Q: What does r2SCAN give for a free-standing 2D crystal of PdNb₂Se₆ (cell parameters taken from PdNb₂S₆)?
A: The density of states within about 0.2 eV of the Fermi energy is 0.193 states/eV per atom.

Task: estimate the BLYP result for Sn2Hg6Se6TeS in Imm2 (remark: doubtful: it includes the strain energy of another functional's geometry).
Answer: E_form -0.12 eV per atom

Q: What does rVV10 give for C₁₄H₂₀AgF₁₂N₂O₂ in P2/c, monoclinic?
A: The frequency of the lowest Γ-point optical mode (negative values denote imaginary frequencies) is 27.43 cm^-1.

Task: estimate the r2SCAN result for NiAgPd₂In₂ in P3m1, trigonal ((112̄0)-plane biaxial strain: +1%).
Answer: density of states within about 0.2 eV of the Fermi energy 0.426 states/eV per atom, energy relative to the unstrained structure 2.066 meV per atom and half-trace of the in-plane stress tensor (compression negative) 1.946 GPa

Q: What does r2SCAN give for Sc₃SbIn₂F₁₄ in Imm2, orthorhombic (under 20 GPa)?
A: The first-shell F bond distance (max.) is 2.502 Å and the volumetric change is -16.40 %.

Q: What does LDA give for Mg₄Pd₃Cu in Cmmm, orthorhombic (remark: doubtful: it includes the strain energy of another functional's geometry)?
A: The relative energy E_rel (reference: I4/mmm ordering) is -0.434 meV per atom.

Q: What does PBEsol give for K2Na2PoS in P4/nmm?
A: The E_form is -0.94 eV per atom.

Task: estimate the PBEsol result for guanajuatite (Bi₂Se₃) ((001)-plane biaxial strain: -0.75%).
Answer: mean atomic volume 27.2 Å³ per atom
Experiment gives unstrained Bi2Se3 (Pnma) a volume of 28.11 Å³/atom (diffraction).

Q: What does HSE06 give for Ti₅Pt₃Ni₂Ge₅ in C2, monoclinic (under 15 GPa)?
A: The first-shell Ni bond distance (max.) is 2.410 Å and the volumetric change is -7.251 %.

Q: What does HSE06 give for CdMg₄S₂Se₃ in I4̄m2, tetragonal?
A: The calculated band gap Eg is 3.05 eV.

Task: estimate the r2SCAN+rVV10 result for Co₂FeNi₆ in C2/m, monoclinic (remark: doubtful: it includes the strain energy of another functional's geometry).
Answer: E_form -0.04 eV per atom

Task: estimate the PBEsol result for V2MoCrN4 in P-6m2 (on the lattice of Ta2MoCrN4).
Answer: calculated band gap Eg 0.00 eV

Q: What does SevenNet-l3i5 (machine-learned potential) give for Cr₂Fe₃Ni₄ in C2/m, monoclinic?
A: The mean atomic volume is 11.1 Å³ per atom.

Q: What does HSE06 give for Na₂GaI₃ in C2/m, monoclinic (ordered C2/m structure)?
A: The ρ_calc is 3.901 g/cm³, the mean nearest-neighbor separation is 3.253 Å, the lattice parameter along the a axis is 8.026 Å, the lattice parameter b is 13.90 Å, the unit-cell edge length c is 8.037 Å and the interaxial angle β in the conventional cell is 109.5 degrees.

Q: What does r2SCAN give for Ni₂AuIn₂ in P3m1, trigonal (under 16 GPa)?
A: The mean atomic volume is 15.2 Å³ per atom.

Task: estimate the PBEsol result for W₅P₄ in I4/m, tetragonal.
Answer: density of states within about 0.2 eV of the Fermi energy 0.332 states/eV per atom

Task: estimate the PBEsol result for ZrMo₃ in Fm3̄m, cubic.
Answer: density of states within about 0.2 eV of the Fermi energy 0.782 states/eV per atom, average band velocity magnitude at EF 6.281 10⁵ m/s, G_Hill 75.08 GPa, VRH Young's modulus 202.3 GPa, c11 373.1 GPa and c12 144.2 GPa

Task: estimate the rev-vdW-DF2 result for Se in C2/c (+1% biaxial strain in the (001) plane, other dimensions held).
Answer: direction-averaged hole mass mh (harmonic mean) 1.024 m0, energy relative to the unstrained structure 0.461 meV per atom and half-trace of the in-plane stress tensor (compression negative) 0.350 GPa
In experiments on unstrained Se (trigonal, P3121), the hole mass is 1.4 m_e (density-of-states).

Task: estimate the r2SCAN result for BaCa₂Al in Cmcm, orthorhombic (cell parameters taken from BaCa₂Sn).
Answer: Debye temperature ΘD from the average sound velocity 192.7 K

Q: What does r2SCAN+SOC give for PdNiGe2 in P21/m (at 6 GPa)?
A: The density of states within about 0.2 eV of the Fermi energy is 0.308 states/eV per atom.

Q: What does LAK give for YTiZrIr₂ in I4̄m2, tetragonal?
A: The density of states within about 0.2 eV of the Fermi energy is 0.814 states/eV per atom.

Task: estimate the PBEsol result for AuP₃O₈ in C2/m, monoclinic (remark: doubtful: two programs disagree under PBEsol).
Answer: calculated band gap Eg 2.97 eV

Task: estimate the HSE06+D3(BJ) result for 1T-TaTe₂ in P3̄m1, trigonal.
Answer: E_form -0.41 eV per atom

Task: estimate the r2SCAN result for Ca₃V₂O₆ in R3̄c, rhombohedral.
Answer: net spin moment 0.36 μ_B/atom